How well do first-principles methods describe C5H6N4O (P21)?

Volume: calculated: r2SCAN+rVV10 8.65 Å³/atom; r2SCAN+D3(BJ)-ATM 8.845 Å³/atom; HSE06+D3 9.008 Å³/atom; r2SCAN+D3(BJ) 8.744 Å³/atom | experiment: 9.37 Å³/atom (295 K, diffraction)